First-principles data

Calculations on Sr2HfTiO6 (space group Pmm2) ((100) in-plane biaxial strain of +3%) with PET-OMat-S (machine-learned potential) yield an atomic volume of 13.9 Å³ per atom. With optB88-vdW, we obtain for ReSSe (space group P6_3mc) an atomic volume of 19.5 Å³ per atom. With DFT-PBEsol, we obtain for GeSc2Te4 (space group I-4m2) ((001) in-plane biaxial strain of +1.6%) an atomic volume of 28.8 Å³ per atom. With DFT-PBEsol, we obtain for Mo4Cr2CN5 (space group P3m1) ((0001) in-plane biaxial strain of -2.4%) an atomic volume of 8.9 Å³ per atom. Calculations on Ti (space group Im-3m) with DFT-PBEsol yield an atomic volume of 16.5 Å³ per atom. Measurements on it find a volume of 17.68 Å³/atom (298 K, diffraction). Calculations on Tm2Cr3Ir9As7 (space group P-6) with DFT-PBE yield an atomic volume of 16.2 Å³ per atom. Calculations on SnCdSTe (space group R3m) with DFT (LDA) yield an atomic volume of 24.8 Å³ per atom. With DFT (LDA), we obtain for h-BN (-3% strain applied along the [1-100] axis) an atomic volume of 8.6 Å³ per atom. Experimentally, unstrained BN (P63/mmc) has a volume of 9.04 Å³/atom (diffraction). With DFT-PBEsol, we obtain for PbF2 (space group Fm-3m) an atomic volume of 17.0 Å³ per atom. Measurements on it find a volume of 17.46 Å³/atom (diffraction). With AM05, we obtain for rocksalt CdS an atomic volume of 19.8 Å³ per atom. Experimentally, CdS (F-43m) has a volume of 24.81 Å³/atom (diffraction). With r²SCAN+D3(BJ), we obtain for Hf2ZrSe4Te2 (space group P3m1) an atomic volume of 26.9 Å³ per atom. With MACE-MPA-0 (machine-learned potential), we obtain for ScInN2 (space group P3m1) an atomic volume of 15.2 Å³ per atom.